Simulation summary

PBE predicts that CsLu₇S₁₁ (space group Cmce) has a unit-cell parameter a of 15.396 angstrom, a unit cell dimension b of 13.441 angstrom and a c-axis lattice parameter of 18.917 angstrom. Measurements on CsLu7S11 (Cmce) find a = 15.228, b = 13.357, c = 18.777 Å (293 K, diffraction, on the paper's own axes).